1. CdTlGaSe2Te2 (space group C2): HSE06 hybrid DFT calculated smallest direct gap 1.180 eV
2. rhombohedral SiGe3 (space group #160), -3% biaxial strain in the (0001) plane: HSE06 hybrid DFT calculated smallest direct gap 1.571 eV, energy relative to the unstrained cell 26.05 meV/atom, mean in-plane stress, positive in tension -6.603 GPa
3. Li2SnGeBr6 (space group R3): Hartree-Fock calculated smallest direct gap 8.722 eV
4. trigonal Cu3RbSSe (space group #156): r2SCAN meta-GGA calculated smallest direct gap 1.732 eV
5. TlInCd2F4Cl2 (space group I4mm), at 4 GPa: DFT-LDA calculated smallest direct gap 2.258 eV
6. orthorhombic Zn3MgSe3Te (space group #25): HISS calculated smallest direct gap 2.606 eV, hole mass (harmonic mean over directions) 0.374 m_e
7. rock-salt MgSe (space group Fm-3m), +4.5% biaxial strain in the (110) plane, other dimensions held: HSE06 hybrid DFT calculated smallest direct gap 2.749 eV [expt.: unstrained MgSe (zincblende, F-43m): band gap 4.0 eV]
8. orthorhombic Ta2O5 (space group #65), -1% biaxial strain in the (001) plane: DFT-LDA calculated smallest direct gap 2.732 eV [expt.: unstrained Ta2O5 (Amm2): band gap 4.0 eV (powder, diffuse reflectance)]
9. tetragonal CaCu2GeTe4 (space group #121), -0.8% biaxial strain in the (100) plane: HSE03 calculated smallest direct gap 1.454 eV, energy relative to the unstrained cell 0.440 meV/atom, mean in-plane stress, positive in tension -0.287 GPa
10. tetragonal Na3KO2 (space group #115): DSH calculated smallest direct gap 5.025 eV
11. rhombohedral TaScMg2O6 (space group #146): r2SCAN+rVV10 calculated smallest direct gap 5.059 eV
12. trigonal MgO (space group #156), on the lattice of ZnO: GW (G0W0 from HSE06) calculated smallest direct gap 6.795 eV [expt.: unstrained MgO (rock-salt, Fm-3m): band gap 7.8 eV (approximate)]
13. LaTaO4 (space group I41/amd), on the lattice of LaVO4: r2SCAN+rVV10 calculated smallest direct gap 5.495 eV
14. rhombohedral GaScN2 (space group #166), on the lattice of ScInN2: DFT (PBEsol) calculated smallest direct gap 1.162 eV
15. cubic AuScGe (space group #216), -1.6% uniaxial strain along [111]: r2SCAN meta-GGA calculated smallest direct gap 0.914 eV
16. tetragonal CdRbP (space group #129): mBJ calculated smallest direct gap 1.623 eV
17. rhombohedral Al4InAsSb4 (space group #160), +1.5% uniaxial strain along [11-20], other dimensions held: HSE03 calculated smallest direct gap 0.316 eV
18. NaNCO (space group R3m), at 2.5 GPa: DFT-LDA calculated smallest direct gap 4.503 eV
19. orthorhombic In2TeMoO8 (space group #65): HISS calculated smallest direct gap 2.755 eV, hole mass (harmonic mean over directions) 1.142 m_e
20. rhombohedral Al3GaN4 (space group #160): GW (G0W0 from HSE06) calculated smallest direct gap 5.082 eV [expt.: Al0.75Ga0.25N (alloy, wurtzite, P63mc): band gap 5.25 eV (film, 300 K, deep-UV photoluminescence)]
21. orthorhombic CaF2 (space group #58): r2SCAN+D3(BJ) calculated smallest direct gap 7.504 eV [expt.: CaF2 (Fm-3m): smallest direct gap 12.1 eV (far-UV reflectance)]
22. cubic ZrCa6Se8 (space group #225), at 4 GPa: r2SCAN+D3(BJ)-ATM calculated smallest direct gap 1.832 eV
23. ilmenite-type NbLiO3 (space group #148), +2% biaxial strain in the (11-20) plane, other dimensions held: HSE06 hybrid DFT calculated smallest direct gap 5.561 eV, energy relative to the unstrained cell 5.046 meV/atom, mean in-plane stress, positive in tension 3.470 GPa [expt.: unstrained NbLiO3 (R3c): smallest direct gap 3.8 eV (single crystal, optical absorption)]
24. tetragonal K4TeSe (space group #123), on the lattice of Rb4TeSe: vdW-DF3-opt2 calculated smallest direct gap 1.707 eV